Simulation summary

Calculations on a neutral Ga vacancy in MgPd2Ga (Fm-3m, cubic) (32 atoms per supercell) with r2SCAN yield an average nearest-neighbor outward relaxation at the defect site of 0.054 Å and a largest atomic shift in the host crystal of 0.066 Å.

Calculations on the (100) face of K2CdCl4 (C2/m, monoclinic) (5.7 Å thick film) with optB88-vdW yield an electron affinity of 2.44 eV.

With HSE06, we obtain for a neutral Ir vacancy (site 1 of 3) in Ir5In3 (Cmmm, orthorhombic) (32-atom simulation cell, In-rich chemical potentials) (remark: doubtful: it includes the strain energy of another functional's geometry) a formation enthalpy of 0.88 eV.

With r2SCAN+rVV10, we obtain for Na substituting for vanadium in zircon LuVO4 (substituted fraction x = 1/6) a total spin moment per cell of 4 μB and a maximum site-projected spin moment of 0.777 μB.

Calculations on the (110) surface of Zr2RuZn (P4/mmm) (4.6 Å film) with PBEsol yield a surface energy σ of 1.83 J m⁻².

With LDA, we obtain for CrTi2Te4 (C2/m) an average DOS within approximately ±0.2 eV of the Fermi level of 0.712 states/eV per atom, a spin polarization near EF of 16.44 % and a maximum site-projected spin moment of 2.918 μB.

With PBEsol, we obtain for the (10-10) face of Mg3Y3Au2Cu (P-62m, hexagonal) (6.5 Å thick film) an average DOS within approximately ±0.2 eV of the Fermi level of 0.942 states/eV per atom.

With r2SCAN, we obtain for the (001) face of Y3Zn2Si4 (C2/m, monoclinic) (15.7 Å thick film) an average nearest-neighbor distance of 2.568 Å, a slab thickness d between the centres of the outermost atoms of 14.00 Å and a shortest interatomic distance of 2.332 Å.

Calculations on a neutral vanadium vacancy in VRh7 (Fm-3m, cubic) (32-atom simulation cell, Rh-rich chemical potentials) with PBEsol yield a formation enthalpy of 1.09 eV.

With PET-OMAD-S+D3(BJ) (machine-learned potential), we obtain for BeCd4SSe4 (R3m, rhombohedral) a frequency of the lowest Γ-point optical mode (negative values denote imaginary frequencies) of 22.94 cm^-1.

With r2SCAN, we obtain for a neutral Co vacancy (site 1 of 3) in VCo7 (P-6m2, hexagonal) (24 atoms per supercell) (remark: doubtful) an average nearest-neighbor outward relaxation at the defect site of -0.029 Å and a largest atomic shift in the host crystal of 0.054 Å.

With HSE06, we obtain for a neutral Sb vacancy in Sr2ZnNSb (P21/m) (30-atom cell, from the pure elements) (remark: doubtful: it includes the strain energy of another functional's geometry) a formation enthalpy of 3.57 eV.

With HSE06, we obtain for the (101) face of tetragonal GdNbO4 (9.4 Å thick film) an electron affinity of 1.20 eV.

With LDA, we obtain for the (10-10) face of ScAl5N6 (P31m, trigonal) (4.8 Å thick film) (remark: doubtful: it includes the strain energy of another functional's geometry) a surface energy σ of 2.70 J m⁻².

With LDA, we obtain for the (110) face of AuGa (Pnma, orthorhombic) (7.8 Å thick film) (remark: doubtful) an average DOS within approximately ±0.2 eV of the Fermi level of 0.290 states/eV per atom.

Calculations on a free-standing 2D crystal of AgPbI3 (Cmc21, orthorhombic) (layer number N = 1) with HSE12s yield a computed energy band gap of 3.34 eV.

With PET-OMAD-S (machine-learned potential), we obtain for the (100) face of V5Ru2 (C2/m, monoclinic) (9.3 Å thick film) a surface energy σ of 3.18 J m⁻².

With HSE06, we obtain for Ir substituting for Sn in kesterite Cu2ZnSnSe4 (substituted fraction x = 1/4) a computed widest DOS gap near the Fermi level EF of 0.568 eV and a computed energy gap between occupied and unoccupied states of 0.000 eV. Measurements on undoped Cu2ZnSnSe4 (I-4) find a band gap of 1.0 eV.

Calculations on Co3AgCu2 (P3m1, trigonal) with PBEsol yield an average DOS within approximately ±0.2 eV of the Fermi level of 0.728 states/eV per atom, a spin polarization near EF of -55.89 %, a VRH shear modulus G of 74.74 GPa, a Young's modulus (Voigt–Reuss–Hill average) of 197.0 GPa, an elastic stiffness constant C11 of 318.9 GPa and an elastic stiffness constant C12 of 137.9 GPa.

With r2SCAN+D3(BJ), we obtain for Bi substituting for Mg in MgLaNO (Pca21, orthorhombic) (substituted fraction x = 1/8) a substitution energy E_sub of 5.57 eV.

With r2SCAN, we obtain for Ta substituting for Y in orthorhombic YAlO3 (substituted fraction x = 1/8) a total spin moment per cell of 2 μB and a maximum site-projected spin moment of 1.115 μB.

With r2SCAN+rVV10, we obtain for Pd substituting for Mo in scheelite-type SrMoO4 (substituted fraction x = 1/4) a computed energy gap between occupied and unoccupied states of 1.118 eV.

Calculations on Ir substituting for Ti (3-fold site) in Ti8C5 (R-3m) (1 in 16) with r2SCAN yield an average DOS within approximately ±0.4 eV of the Fermi level of 0.492 states/eV per atom.

With r2SCAN+D4, we obtain for BeCN2 (I-42d, tetragonal) a computed direct gap Eg,dir of 5.014 eV.

With r2SCAN+rVV10, we obtain for the (0001) surface of TiZn6 (R-3m) (13.8 Å film) a surface energy σ of 1.39 J m⁻².

With r2SCAN, we obtain for Hf substituting for Zr in Zr2Ti3Ir (R-3m, rhombohedral) (substituted fraction x = 1/8) an average DOS within approximately ±0.4 eV of the Fermi level of 1.112 states/eV per atom.

With GW (G0W0@r2SCAN), we obtain for P substituting for N (site 4 of 5) in Sc3GaAlN5 (R3m, rhombohedral) (substituted fraction x = 1/20) a computed widest DOS gap near the Fermi level EF of 1.413 eV and a computed energy gap between occupied and unoccupied states of 1.413 eV.

With HSE06, we obtain for the (10-10) face of In2S (P31m, trigonal) (5.7 Å thick film) a computed direct gap Eg,dir of 0.881 eV.

Calculations on U4ReOsAl6 (P-3m1, trigonal) with PBEsol yield a magnetic moment per atom of 0.68 μB/atom.

With r2SCAN, we obtain for LaAc (P4/mmm, tetragonal) a theoretical density of 7.355 g/cc, an average nearest-neighbor distance of 3.861 Å, an average nearest-neighbor distance around Ac (CN = 12) of 3.881 Å and an average nearest-neighbor distance around La (CN = 12) of 3.881 Å.

With MACE-MPA-0 (machine-learned potential), we obtain for a neutral O vacancy (site 2 of 8) in Mg5Zn3O8 (Pm) (32-atom cell, from the pure elements) a formation enthalpy of 5.65 eV.

Calculations on the (0001) surface of CrRu3 (P63/mmc) (6.3 Å film) with r2SCAN (remark: doubtful) yield a magnetic moment per atom of 0.32 μB/atom.